First-principles data

Calculations on WTa₅Sb₂ [P4/mmm] with r2SCAN yield a formation energy of 0.03 eV atom⁻¹.
Calculations on Mg₁₅Cs₂H₃₂ [C2/m] with HSE06 yield a calculated Eg of 3.90 eV.
With r2SCAN+rVV10, we obtain for LaYO₂CN₂ [P2₁/c] a V/N of 13.7 Å³ per atom.
With r2SCAN, we obtain for W₆AlN₉ [P6₃/mcm] a V/N of 10.5 Å³ per atom.
Calculations on Mn3Os2Si [Immm] with r2SCAN yield a theoretical density of 12.13 g/cm3, a decomposition energy ΔEd (compound minus competing phases) of 16 meV/atom, an atomization energy per atom of 5.30 eV atom⁻¹ and a total density of states (TDOS) at EF of 0.38 per eV per atom.
Calculations on Sr4Bi6O13 [Amm2] with r2SCAN+rVV10, with faces that a learned potential relaxed and DFT didn't yield an energy of formation of a 5 nm nanocrystal based on surface slabs optimised with an ML potential instead of DFT of -1.918 eV atom⁻¹.
Calculations on V₅Si₃ [I4/mcm] with r2SCAN yield a V/N of 12.8 Å³ per atom. Measurements on it find a volume of 13.21 Å³/atom (diffraction).
Calculations on SnRu₄Ti₂Ge [P4/mmm] with r2SCAN yield a shear modulus of 128 GPa and an E of 325 GPa.
Calculations on a hydrogen interstitial defect (Hᵢ) in BeLiSb [P4/nmm] with r2SCAN, against HSE06's band edges yield a defect formation energy of interstitial hydrogen in the +1 charge state for EF at the top of the valence band of 1.65 eV.
Calculations on mullite-type Al₄Bi₂O₉ with HSE06 yield a HSE06 Fermi surface complexity factor for electrons of 1.1, a HSE06 electron effective mass along the lightest direction of 0.52 mₑ, a HSE06 conduction-band effective mass in the heavy-mass direction of 1.32 mₑ, a minimum vertical separation between the two lowest conduction bands near the CBM (HSE06) of 0.56 eV, an assured n-type complexity factor calculated with the HSE06 hybrid functional of 1.1 and an assured HSE06 electron DOS effective mass of 0.69 mₑ.
Calculations on MoTaKO₆ [Cc] with r2SCAN yield a calculated lowest direct bandgap of 3.12 eV and a bandgap calculated with spin–orbit coupling (SOC) of 3.01 eV.
Calculations on Os5Ga2Si6 [I4122] with r2SCAN+rVV10 yield a formation energy of -0.34 eV atom⁻¹.
Calculations on Al₄Ac [I4/mmm] with PBEsol yield a K0 of 70 GPa.
Calculations on SrCa(SO4)2 [Pmmn] with HSE06 yield a V/N of 13.8 Å³ per atom.
Calculations on O at infinite dilution in GaSc₄N₃ [P6₃/mmc] with r2SCAN yield a ΔH_sol(O on N site) of -6.19 eV, an enthalpy of solution of O substituting for N at the solubility limit of 0.33 eV and a change in supercell volume on replacing one nitrogen atom with oxygen of -1.7 Å3.
With r2SCAN, we obtain for NiGaGe [F-43m] a shear modulus of 46 GPa and an E of 121 GPa.